Simulation summary

| Compound | Space group | Case | observed | Theory | Result |
|---|---|---|---|---|---|
| USc2Zr2Pt5 | Cmcm | non-spin-polarized | - | DFT (r2SCAN) | volumetric mass density 12.73 g/cm3; E_coh per atom 6.42 eV atom⁻¹; electronic density of states at the Fermi level N(EF) 0.914 per eV per atom |
| K3YIr2O9 | P-3m1 | - | - | DFT (r2SCAN) | volumetric mass density 6.17 g/cm3; formation energy ΔEcp relative to the most competing phases 39 meV atom⁻¹; E_coh per atom 4.75 eV atom⁻¹ |
| Pb2HgCrO6 | Cmc2_1 | - | Pb2HgCrO6 (P-1): volume 16.56 Å³/atom (293 K, diffraction) | DFT (r2SCAN) | volume 16.9 Å³ per atom |
| In2ZrBr6 | Fm-3m | - | - | optB86b-vdW | magnetic moment per atom 0.00 μB per atom |
| Ge2N2S | Cmc2_1 | - | - | hybrid DFT (HSE06) | calculated Eg 3.75 eV |
| KCuI4 | Cmcm | - | - | r2SCAN+rVV10 | volume 37.2 Å³ per atom |
| NiBO3 | Pmma | - | - | r2SCAN+rVV10 | calculated smallest direct band-gap energy Eg,dir 0.39 eV |
| MnP-type VAs | Pnma | no spin | VAs (Pnma): density 6.28 g/cm³ | DFT (r2SCAN) | volumetric mass density 6.90 g/cm3; E_coh per atom 4.34 eV atom⁻¹; electronic density of states at the Fermi level N(EF) 0.407 per eV per atom |
| Li6Ni13Si6O32 | C2/m | - | - | DFT (r2SCAN) | heat of formation -1.88 eV atom⁻¹ |
| Zr3Ga2 | P4/mbm | - | - | DFT (PBE) | volumetric mass density 6.84 g/cm3; E_coh per atom 5.32 eV atom⁻¹; electronic density of states at the Fermi level N(EF) 1.05 per eV per atom |
| CuZn2AlTe4 | I-42m | - | - | DFT (r2SCAN) | volumetric mass density 5.43 g/cm3; formation energy ΔEcp relative to the most competing phases 0 meV atom⁻¹; E_coh per atom 2.94 eV atom⁻¹ |
| KAlSiO4 | P6_3 | - | KAlSiO4 (P31c): volume 14.32 Å³/atom (diffraction) | DFT (r2SCAN) | volume 14.4 Å³ per atom |
| orthorhombic beta-LiAlO2 | - | - | density 2.685 g/cm³ (β, orthorhombic) | DFT (r2SCAN) | volumetric mass density 2.72 g/cm3; formation energy ΔEcp relative to the most competing phases 6 meV atom⁻¹; E_coh per atom 5.68 eV atom⁻¹ |
| Na3Ge | P6_3/mmc | - | - | DFT (PBE) | volume 27.9 Å³ per atom |
| W9Ir9B2 | Pmm2 | - | - | DFT (PBE) | heat of formation -0.28 eV atom⁻¹ |
| LuCrF5 | P4/mmm | - | - | DFT (r2SCAN) | magnetic moment per atom 0.00 μB per atom |